Computed values

1. TaPt (Cmcm), +1.5% biaxial strain in the (010) plane: r2SCAN volume per atom 17 Å³ per atom
2. ScGa2N3 (Imm2): LDA (remark: doubtful: it includes the strain energy of another functional's geometry) heat of formation -1.0 eV/atom
3. TiIr7 (Fm-3m), +1% biaxial strain in the (001) plane: HSE06 average DOS within approximately ±0.2 eV of the Fermi level 0.690 states/eV per atom, elastic strain energy 5.648 meV atom⁻¹, average in-plane stress (tensile positive) 6.369 GPa
4. Cd1 Mg2 O8 Pt2 Zn1 (Imm2), under uniaxial strain of +1% in the [010] direction: r2SCAN volume per atom 12 Å³ per atom
5. YHfGa6 (P4/mmm): PET-OMat-S (machine-learned potential) elastic stiffness c44 30.62 GPa, Poisson's ratio νH in the Hill approximation 0.295, longitudinal wave speed cL in a polycrystal 3.853 km/s, transverse elastic wave velocity in the polycrystal 2.079 km/s, Debye temperature ΘD from the average sound velocity 260.7 K
6. ordered Mg0.5Zn0.5O (R3m), (10-10) in-plane biaxial strain of +2.4%: LDA calculated minimum direct band gap 1.502 eV [lab value: Mg0.5Zn0.5O (alloy, P63mc): band gap 4.5 eV (film)]
7. BeAg2GeSe4 (I-42m): HISS volume per atom 23 Å³ per atom
8. silver diphosphide (P2_1/c), (100) in-plane biaxial strain of +2%: PBEsol calculated minimum direct band gap 0.716 eV
9. B2 CoAl (Pm-3m): AM05 (remark: without LO-TO splitting) highest phonon wavenumber at q = 0 (without LO–TO splitting) 346 cm-1
10. Ca5 Mg3 Si4 (P-43m): LDA heat of formation -0.4 eV/atom
11. Rh2ZnIn (P4/mmm), +2% biaxial strain in the (110) plane, other dimensions held: HSE06 average DOS within approximately ±0.2 eV of the Fermi level 0.279 states/eV per atom, average Fermi velocity 7.349 10⁵ m/s, elastic strain energy 14.56 meV atom⁻¹, average in-plane stress (tensile positive) 7.430 GPa
12. MgNiIn (I4mm), on the lattice of MgPtIn: r2SCAN mean nearest-neighbour (NN) spacing 2.784 angstrom, mean bond length between the Ni site and its 14 nearest neighbours 3.042 angstrom
13. SrCd2PbTeSe3 (Pm): PBEsol calculated minimum direct band gap 1.336 eV
14. Au1 Cd1 Ni2 (P4/mmm), under uniaxial strain of +1% in the [100] direction: WC average DOS within approximately ±0.2 eV of the Fermi level 0.957 states/eV per atom, average Fermi velocity 2.909 10⁵ m/s
15. Al1 As2 Ga3 Ge1 Se1 (Cm): HSE06 volume per atom 23 Å³ per atom
16. ordered Ga0.2Al0.8N (I-4): PBEsol (remark: doubtful) electron effective mass 0.37 m_e
17. MgZrF6 (R-3): PBEsol heat of formation -3.7 eV/atom
18. PtPdGe4 (P4/mmm): HSE06 lowest ω_opt(Γ) (< 0 if imaginary) 64.70 cm-1
19. PtAs (P-3m1): PBEsol electron-phonon resistivity at 300 K 10 μΩ·cm
20. XA-type Mn2FeAl: PBEsol (remark: doubtful) ρ 7.090 g/cc, mean nearest-neighbour (NN) spacing 2.447 angstrom, unit cell dimension a 5.652 angstrom, mean bond length between the Al site and its 8 nearest neighbours 2.447 angstrom
21. Al1 Ba1 Cu1 Si2 (I-4m2), under uniaxial strain of +1.6% in the [001] direction: r2SCAN lowest ω_opt(Γ) (< 0 if imaginary) 29.59 cm-1
22. Co1 Fe3 Ni1 (Cmcm): EAM (force field) (remark: doubtful: it relaxed to a cell whose proportions differ from the given one's by over 8%) transverse elastic wave velocity in the polycrystal 2.696 km/s, Debye temperature ΘD from the average sound velocity 399.1 K
23. Al3 As1 Sb2 (I-4m2), (001) in-plane biaxial strain of -2.4%: PBEsol on HSE06 bands + SOC orientation-averaged electron mobility at 300 K 405.1 cm² V⁻¹ s⁻¹, mean electron mobility in the plane of strain at 300 K 347.5 cm² V⁻¹ s⁻¹, electron drift mobility at 300 K, perpendicular to the strain plane 520.4 cm² V⁻¹ s⁻¹, directionally averaged hole mobility at 300 K 1182 cm² V⁻¹ s⁻¹, average μh in the strain plane at 300 K 1393 cm² V⁻¹ s⁻¹, μh (300 K, perpendicular to the strained plane) 758.8 cm² V⁻¹ s⁻¹
24. 4H-germanium (P6_3/mmc), under uniaxial strain of -0.8% in the [11-20] direction: PBEsol elastic strain energy 0.557 meV atom⁻¹, uniaxial stress (+ tensile, − compressive) -0.918 GPa
25. Cd2 K1 Mg2 P3 (R-3m): r2SCAN0 volume per atom 24 Å³ per atom
26. Co3 Ni2 Ru1 (P3m1): PBEsol+DMFT largest long-lived d-shell local moment in the paramagnetic state 0.871 μ_B, maximum instantaneous local moment of a d shell 1.650 μ_B, quasi-particle mass in units of the bare band mass 2.089
27. Al1 B2 Ga1 N4 (R3m), (0001) in-plane biaxial strain of +1%: r2SCAN lowest ω_opt(Γ) (< 0 if imaginary) 136.8 cm-1, directionally averaged lattice thermal conductivity κL at 300 K 11.61 W/m·K, in-plane (⊥ c) lattice thermal conductivity at 300 K 12.17 W/m·K, average κL at 300 K (isotopically pure) 11.83 W/m·K
28. Al1 Fe4 Si2 V1 (R-3m), (10-10) in-plane biaxial strain of -0.75%: r2SCAN lowest ω_opt(Γ) (< 0 if imaginary) 212.8 cm-1
29. N2 Sc3 (P-3m1), (0001) in-plane biaxial strain of +0.5%: v2-sregTM average DOS within approximately ±0.2 eV of the Fermi level 0.322 states/eV per atom
30. Cd2 Mg1 S2 Se2 Zn1 (Pm): PBEsol longitudinal wave speed cL in a polycrystal 4.250 km/s, transverse elastic wave velocity in the polycrystal 2.033 km/s, Debye temperature ΘD from the average sound velocity 234.9 K
31. Al3 As3 Ga1 Sb1 (Cm): SevenNet-l3i5 (machine-learned potential) lowest ω_opt(Γ) (< 0 if imaginary) 61.39 cm-1
32. Mo1 Pt4 (I4/m): PET-OMat-S (machine-learned potential) heat of formation -0.3 eV/atom